Calculated properties

PbTiCl6 (R3) by PET-MAD-S 1.6+D3(BJ) (machine-learned potential) -> shear modulus (Hill average) 5.00 GPa, Young's modulus (Hill average) 13.36 GPa, elastic constant C11 24.80 GPa, elastic constant C12 15.31 GPa, elastic constant C13 6.78 GPa, elastic constant C33 18.65 GPa
ceria (CeO2) (Fm-3m), neutral O_i defect, calculated in a cell of 24 atoms by DFT-PBEsol -> largest shift of a host atom 0.169 Å
ordered Ge0.1875Si0.8125 (R3m) by DFT-r2SCAN -> lattice constant a 7.753 Å, lattice constant c 18.95 Å
ordered AgAlSe1.5S0.5 (C2) by DFT (LDA) -> electron effective mass 0.15 m_e
ordered W0.5Mo0.5Se1.5Te0.5 (P3m1), P_Te defect, 1 in every 4 substituted by DFT-HSE06 -> theoretical widest gap near the Fermi level 0.782 eV, theoretical gap between filled and empty levels 0.000 eV
N2SeTh2 (I4/mmm), neutral V_N defect, pure-element reservoirs, 25-atom supercell by DFT-PBEsol -> formation energy 4.03 eV
MgZn2O3 (Immm) by optB88-vdW -> theoretical band gap 1.87 eV [measured: MgZn2O3 (alloy, P63mc): band gap = 3.99 eV (film, optical transmission)]
CCsNO (Pnma), (001) surface, film thickness 11.2 Å by DFT-PBEsol -> ionization potential 5.71 eV
galena (PbS) (Fm-3m), (110) surface, 12.5 Å film by r2SCAN+rVV10 -> electron affinity 3.33 eV [measured: PbS (Fm-3m): electron affinity = 4.6 eV (300 K)]
CIY, neutral V_Y defect in a sheet, calculated in a cell of 24 atoms by DFT-PBEsol (remark: doubtful) -> work function 5.27 eV
AsGaIn2Sb2 (P3m1), (11-20) surface, film thickness 4.4 Å by DFT-r2SCAN -> mean distance to the nearest neighbour 2.612 Å, distance between the film's outermost nuclei 3.127 Å, shortest distance between two atoms 2.593 Å
BiK3O3 (P213), As_Bi defect, 1 in every 4 substituted by PBE+D3(BJ) -> substitution energy -1.22 eV
PbS2Ta (P63/mmc), (11-20) surface, film thickness 8.2 Å by DFT-PBE (remark: doubtful: it includes the strain energy of another functional's geometry) -> surface energy 1.09 J/m2
Cu2Se2Tl (I4/mmm), (100) surface, film thickness 7.6 Å by DFT-PBE -> work function 4.96 eV
rock-salt ZrN (Fm-3m), (001) surface, 6.9 Å film by DFT-PBE -> mean distance to the nearest neighbour 2.229 Å, distance between the film's outermost nuclei 4.742 Å, shortest distance between two atoms 2.159 Å
ordered Ga0.75Al0.25N (P3m1), (11-20) surface, film thickness 4.8 Å by WC -> ionization potential 5.57 eV